Computed values

FeTiTe (F-43m) by r²SCAN → theoretical energy band gap 1.28 eV
ordered LiIn0.5Al0.5S2 (I-4) by HSE06 → theoretical energy band gap 4.04 eV
Li2SbSe3 (P-1) by r²SCAN → theoretical energy band gap 1.57 eV
NaPF6 (sodium hexafluorophosphate) (Fm-3m) by DD-r2SCANH → theoretical energy band gap 15.23 eV
orthorhombic germanium selenide by an optimally tuned hybrid with spin-orbit coupling → theoretical energy band gap 1.37 eV; vs experiment: band gap 1.2 eV (optical)
stannite HgCu2GeTe4 by HSE06 → theoretical energy band gap 0.37 eV
Mg3Ba2H10 (C2/m) by r²SCAN → theoretical energy band gap 3.61 eV
zinc-blende CdSe (F-43m) by HSE06+D3 → theoretical energy band gap 1.58 eV; vs experiment: band gap 1.7 eV (zincblende, 300 K)
rock-salt sodium chloride (Fm-3m) by HSE06 → theoretical energy band gap 6.65 eV; vs experiment: band gap 8.4 eV (rocksalt, 80 K, direct, Γ15(3/2)-Γ1 interband threshold, optical absorption)
Ca2Ba3Si2N6 (C2/c) by HSE06 → theoretical energy band gap 2.63 eV
Sr6Y2Ga4O15 (P2/c) by DD-r2SCANH with spin-orbit coupling → theoretical energy band gap 6.72 eV
Ba(BrO3)2·H2O (C2/c) by HSE06 → theoretical energy band gap 6.02 eV
Al2Ca3P4 (C2/c) by HSE06 → theoretical energy band gap 1.93 eV
zircon lutetium orthovanadate by HSE06 → theoretical energy band gap 4.48 eV; vs experiment: band gap 3.79 eV (normal-incidence reflectance maximum)
Co5Fe2Si (P4/mmm) by r²SCAN → theoretical energy band gap 0.00 eV
CoCs3F5 (I4/mcm) by HSE06 → theoretical energy band gap 4.95 eV